DFT results

According to r2SCAN+rVV10, TiGeSi [Imm2, #44] has a density of states within about 0.4 eV of the Fermi level of 0.490 states/eV per atom.
At the PBE+D3(BJ) level, a 2D slab of SnSTe shows a density of states within about 0.4 eV of the Fermi level of 0.263 states/eV per atom.
At the DFT (PBEsol) level, a Nb-for-Ti substitution (NbTi) in TiLaSi2 [Pmc21, #26] (12.5% Nb) shows a density of states within about 0.4 eV of the Fermi level of 0.724 states/eV per atom.
At the r2SCAN meta-GGA level, L12 ScPt3 [Pm-3m] (remark: doubtful) shows a density of states within about 0.4 eV of the Fermi level of 0.612 states/eV per atom.
According to DFT (PBEsol), a Pb-for-Zr substitution (PbZr) in ZrHfN2 [R-3m, #166] (1 in 7) has a density of states within about 0.4 eV of the Fermi level of 0.290 states/eV per atom.
According to DFT (PBEsol), a neutral H interstitial (H_{i}) in NbTaN2 [P-6m2, #187] (36-atom cell) has a density of states within about 0.4 eV of the Fermi level of 0.153 states/eV per atom.
According to DFT (PBE), Al4CuRu [R-3m, #166] (remark: doubtful: the average over energy may be far from the value at the Fermi level itself, and can even change the other way) has a density of states within about 0.4 eV of the Fermi level of 0.378 states/eV per atom.
According to DFT (PBEsol), CoNi3Si2 [Pmc21] has a density of states within about 0.4 eV of the Fermi level of 0.520 states/eV per atom.
According to DFT-LDA, ScLi5N2Te [P4/mmm, #123] (remark: doubtful) has a density of states within about 0.4 eV of the Fermi level of 0.074 states/eV per atom.
At the WC level, Sc7LuTe [P-6, #174] shows a density of states within about 0.4 eV of the Fermi level of 1.200 states/eV per atom.
Measurements on Ru (P63/mmc) find a shear modulus of 191.1 GPa (single crystal, Hill average of measured single-crystal constants) and a Young's modulus of 431.49 GPa (polycrystal, 298 K). At the DFT (PBE) level, face-centered cubic ruthenium metal shows a density of states within about 0.4 eV of the Fermi level of 1.137 states/eV per atom, a shear modulus (Hill average) of 181.9 GPa, a Young's modulus (Hill average) of 456.1 GPa, an elastic constant C11 of 472.1 GPa, an elastic constant C12 of 227.4 GPa and an elastic constant C44 of 237.2 GPa.
According to SCAN, an As-for-N substitution (AsN) (site 4 of 4) in ZrHf4CN4 [R3m, #160] (25% As) has a density of states within about 0.4 eV of the Fermi level of 0.314 states/eV per atom.
According to DFT (PBEsol), a Ba-for-La substitution (BaLa) in Ru3LaSi2 [P6/mmm, #191] (1 in 9) has a density of states within about 0.4 eV of the Fermi level of 0.556 states/eV per atom.
At the DFT-LDA level, Ta5Ti3C4 [P3m1, #156] shows a density of states within about 0.4 eV of the Fermi level of 0.625 states/eV per atom.
At the DFT (PBE) level, InGaTe2 [P4/mmm] shows a density of states within about 0.4 eV of the Fermi level of 0.419 states/eV per atom.
According to DFT (PBE), a Te-for-Sb substitution (TeSb) (site 2 of 5) in Ga4In2PSb5 [Pm, #6] (1 in 10) has a density of states within about 0.4 eV of the Fermi level of 0.126 states/eV per atom.
According to TPSS, Ti5CN4 [I4/m, #87] has a density of states within about 0.4 eV of the Fermi level of 0.382 states/eV per atom.
According to DFT (PBEsol), hexagonal molybdenum phosphide has a density of states within about 0.4 eV of the Fermi level of 0.405 states/eV per atom.
At the r2SCAN meta-GGA level, a Sn-for-Ta substitution (Sn_{Ta}) in V2Ta Laves phase [Fd-3m, #227] (1 in 8) shows a density of states within about 0.4 eV of the Fermi level of 1.101 states/eV per atom.
At the DFT (PBE) level, a neutral Ir antisite on the Rh site (IrRh) in Al5Rh4Ir [P4/m, #83] (30-atom cell) (remark: doubtful) shows a density of states within about 0.4 eV of the Fermi level of 0.269 states/eV per atom.
At the r2SCAN meta-GGA level, Ta2ZrSi6 [C222, #21] shows a density of states within about 0.4 eV of the Fermi level of 0.227 states/eV per atom.
At the DFT-LDA level, As substituting for S in Hf2SSeTe2 [Cm] (1 in 6) shows a density of states within about 0.4 eV of the Fermi level of 0.210 states/eV per atom.
According to DFT (PBE), S at a substitutional site (SSe) in selenium [Pbam, #55] (1 in 32) (remark: doubtful) has a density of states within about 0.4 eV of the Fermi level of 0.436 states/eV per atom.
According to DFT (PBEsol), TiNbO4 [Imm2] (remark: doubtful) has a density of states within about 0.4 eV of the Fermi level of 0.516 states/eV per atom.
According to rev-vdW-DF2, Re2YSiC [Cmcm, #63] has a density of states within about 0.4 eV of the Fermi level of 0.490 states/eV per atom.
At the DFT (PBEsol) level, Fe substituting for Co in CoTe [P63/mmc] (25% Fe) (remark: doubtful: the average over energy may be far from the value at the Fermi level itself, and can even change the other way) shows a density of states within about 0.4 eV of the Fermi level of 0.901 states/eV per atom.
According to DFT (PBEsol), the (010) surface plane of monoclinic niobium ditelluride [C2/m, #12] (7.3 Å film) has a density of states within about 0.4 eV of the Fermi level of 0.542 states/eV per atom.
At the DFT (PBE) level, a Ga-for-Si substitution (GaSi) (next to 4 Co) in NiCo3Si8 [Pmmm, #47] (1 in 16) shows a density of states within about 0.4 eV of the Fermi level of 0.311 states/eV per atom.
At the r2SCAN meta-GGA level, a P-for-Si substitution (PSi) (site 1 of 3) in NbSiC2 [P3m1, #156] (1 in 9) shows a density of states within about 0.4 eV of the Fermi level of 0.346 states/eV per atom.
At the DFT (PBE) level, a neutral Mg vacancy in antifluorite Mg2Sn [Fm-3m] (24-atom cell) shows a density of states within about 0.4 eV of the Fermi level of 0.255 states/eV per atom.
According to DFT (PBEsol), an Al-for-Fe substitution (AlFe) in NiCo2Fe [P4/mmm, #123] (25% Al) has a density of states within about 0.4 eV of the Fermi level of 1.054 states/eV per atom, a spin polarisation near the Fermi level of -43.61 %, a net spin moment of the cell of 20.92 μB and a largest spin moment on one atom of 2.494 μB.
At the r2SCAN meta-GGA level, Nb2ZrBa3O9 [P-3m1, #164] shows a density of states within about 0.4 eV of the Fermi level of 0.236 states/eV per atom.